First-principles data

When TiPdSi (space group F4̄3m) is calculated with GLLB-SC, the calculated smallest direct gap is 1.780 eV.
When silver thiophosphate (space group I4̄2m) is calculated with DFT (PBEsol), the calculated smallest direct gap is 1.172 eV. When Ag3PS4 (Pmn21) is measured, the optical gap is 2.43 eV (at room temperature, by diffuse reflectance).